Crystal & Symmetry & System & Method & Remark & Result & experiment \\
\hline
AgAl3 & Pm-3m & - & PBEsol & - & atomic volume 16 Å^3/atom & - \\
cubic yttrium phosphide (YP$_6$) & Pm-3m, #221 & - & SCAN & - & calculated energy band gap 0.0 eV & - \\
trigonal calcium cadmium phosphide (CaCd$_2$P$_2$) & P-3m1, #164 & - & PBEsol & - & atomic volume 22 Å^3/atom & volume = 22.28 Å³/atom (diffraction) \\
tetragonal titanium tin carbide (TiSnC$_2$) & P-4m2, #115 & - & PBEsol & without LO-TO splitting & highest optical phonon frequency at Γ 652 cm⁻¹ & - \\
cubic potassium lithium fluoride (K$_3$LiF$_4$) & Pm-3m, #221 & - & r2SCAN & doubtful: the cell and its end members may not have kept one structure & alloy formation enthalpy from the Fm-3m parent compounds LiF and KF 177.6 meV per atom & - \\
ZrSiC2 & P3m1 & -4.5% biaxial strain in the (0001) plane & r2SCAN & - & a 3.226 Å; lattice parameter c 5.623 Å; ρ 4.696 g/cm^3; mean NN distance 1.938 Å; min. Si–1NN distance 1.866 Å; maximum first-shell bond length around silicon 1.940 Å & - \\
cubic zinc oxide (ZnO) & F-43m, #216 & (001)-plane biaxial strain: +2.25%, cell clamped out of plane & PBEsol & - & strain-induced change in total energy 8.927 meV per atom & - \\
trigonal B$_2$AlN$_3$ & P3m1, #156 & - & HSE06+D3(BJ) & - & calculated energy band gap 4.3 eV & - \\
AlInP2 & P-4m2 & - & HSE06 & - & calculated energy band gap 2.3 eV & Al0.5In0.5P (alloy, F-43m): smallest direct gap = 2.69 eV (film, 5 K) \\
tetragonal zirconium indium nitride (ZrInN$_2$) & P4/mmm, #123 & superlattice period 1 + 1 & PBE & - & calculated energy band gap 0.0 eV & - \\
rocksalt CaSe & - & - & LDA & - & calculated energy band gap 1.7 eV & band gap = 3.85 eV \\
matlockite-type PbFI & - & - & PBEsol & without LO-TO splitting & highest optical phonon frequency at Γ 266 cm⁻¹ & - \\
α-Cr & - & at p = 6 GPa & PET-OMAD-S (machine-learned potential) & - & polycrystalline longitudinal sound velocity 7.164 km s⁻¹; polycrystalline transverse sound velocity 3.558 km s⁻¹; elastic Debye temperature θ$_D$ 537.0 K & Cr (Im-3m) at ambient pressure: longitudinal speed of sound = 6.65 km/s (polycrystal, 293 K), transverse speed of sound = 4.03 km/s (polycrystal, 293 K), Debye temperature = 600 K (bulk value) \\
rorisite (CaFCl) & - & biaxial ε$_∥$ = -1.5%, (001) plane & PBEsol & - & strain component in the direction normal to (001) 2.158 % & - \\
δ′-LiAl$_3$ & - & - & r2SCAN & - & atomic volume 16 Å^3/atom & - \\
hexagonal tantalum molybdenum nitride (Ta$_2$MoN$_3$) & P-6m2, #187 & - & LDA & - & atomic volume 10 Å^3/atom & - \\
Heusler ScPd$_2$In & Fm-3m, #225 & - & PBEsol & - & a 6.486 Å; ρ 9.072 g/cm^3; mean NN distance 2.808 Å & - \\
trigonal magnesium antimonide (Mg$_3$Sb$_2$) & P-3m1, #164 & biaxial ε$_∥$ = +3%, (0001) plane & SevenNet-l3i5+D3(BJ) (machine-learned potential) & - & atomic volume 26 Å^3/atom & unstrained Mg3Sb2 (P-3m1): volume = 26.18 Å³/atom (diffraction) \\
rhombohedral scandium yttrium gallium nitride (ScY$_2$GaN$_4$) & R-3m, #166 & - & PBEsol & - & ρ 5.899 g/cm^3; mean NN distance 2.277 Å; a 3.291 Å; lattice parameter c 31.38 Å; average distance from the Y site to its 6 nearest neighbors 2.362 Å & - \\
hexagonal LaHg$_2$ intermetallic & P6/mmm, #191 & - & PET-MAD-S 1.6 (machine-learned potential) & - & atomic volume 27 Å^3/atom & volume = 25.83 Å³/atom (diffraction) \\
antifluorite K2Se & Fm-3m & - & PW91 & - & calculated energy band gap 2.3 eV & - \\
half-Heusler LiZnAs & F-43m & - & WC & - & calculated energy band gap 0.6 eV & band gap = 1.51 eV \\
BiScInN3 & I4mm & - & r2SCAN & doubtful & a 3.348 Å; lattice parameter c 15.05 Å; average distance from the Bi site to its 6 nearest neighbors 2.462 Å & - \\
Zn3CdS4 & P-43m & - & PBEsol & - & polycrystalline shear modulus in the Voigt-Reuss-Hill approximation 27.87 GPa; isotropic Young's modulus in the Voigt–Reuss–Hill (VRH) scheme 74.27 GPa; highest Gamma-point phonon wavenumber of the calculated cell 319.2 cm⁻¹; alloy formation enthalpy from the F-43m parent compounds ZnS and CdS 15.32 meV per atom; VRH Poisson's ratio 0.333; polycrystalline longitudinal sound velocity 5.016 km s⁻¹ & - \\